Calculated properties

Task: estimate the DFT (PBEsol) result for the (010) surface of MgCd2Zn2Te5 in Imm2 (6.7 Å film).
Answer: CBM depth below vacuum 3.7 eV

Task: estimate the DFT (r2SCAN) result for the (100) surface of argutite (germania) (13.3 Å slab).
Answer: CBM depth below vacuum 5.9 eV

Q: What does PBE+D3(BJ) give for a 2D form of TiSnSe$_4$ in No. 11 (1-layer slab)?
A: The CBM depth below vacuum is 5.3 eV.

Experiment gives CaSe (Fm-3m) an electron affinity of 2.32 eV (temperature dependence of conductivity and thermionic emission).
Task: estimate the DFT (PBE) result for the (110) surface of rock-salt calcium selenide (4.2 Å slab).
Answer: CBM depth below vacuum 2.4 eV

Task: estimate the DFT (PBEsol) result for the (110) surface of tetragonal silver thiogallate (8.0 Å slab).
Answer: CBM depth below vacuum 4.2 eV

Task: estimate the PBE0@PBE result for a sheet of CdPb3O4 in P4mm (2 layers) (remark: doubtful).
Answer: CBM depth below vacuum 2.1 eV

Task: estimate the DFT (PBE) result for the (010) surface of Si2CGe in Cm (6.9 Å film).
Answer: CBM depth below vacuum 4.3 eV

Q: What does DFT (PBEsol) give for a 2D form of Al$_6$Te$_3$Se$_2$S (remark: doubtful)?
A: The CBM depth below vacuum is 3.8 eV.

When AlN (P63mc) is measured, the electron affinity is 1.9 eV.
Q: What does PBE0@PBE give for the (10-10) surface of layered hexagonal aluminum nitride (11.4 Å slab)?
A: The CBM depth below vacuum is 2.1 eV.

Task: estimate the DFT (r2SCAN) result for the (001) surface of SrZrO3 in Pnma (5.8 Å film).
Answer: CBM depth below vacuum 1.7 eV

Task: estimate the PBEsol+D3(BJ) result for the (11-20) surface of GaAlPSb in No. 156 (4.1 Å slab).
Answer: CBM depth below vacuum 3.9 eV

Task: estimate the PBE+D3(BJ) result for the (001) surface of rock-salt cesium chloride (10.3 Å slab).
Answer: CBM depth below vacuum 1.0 eV

Q: What does r2SCAN+rVV10 give for the (001) surface of YInN$_2$ in No. 141 (9.4 Å slab)?
A: The CBM depth below vacuum is 3.8 eV.

Q: What does DFT (PBE) give for the (11-20) surface of CdZnS$_2$ in No. 156 (4.0 Å slab)?
A: The CBM depth below vacuum is 3.6 eV.

Task: estimate the LDA+U result for the (010) surface of Li$_2$MnO$_2$F in No. 9 (13.1 Å slab).
Answer: CBM depth below vacuum 4.2 eV

Q: What does HSE06@PBE give for the (11-20) surface of InGaAlP$_3$ in No. 156 (4.0 Å slab)?
A: The CBM depth below vacuum is 3.4 eV.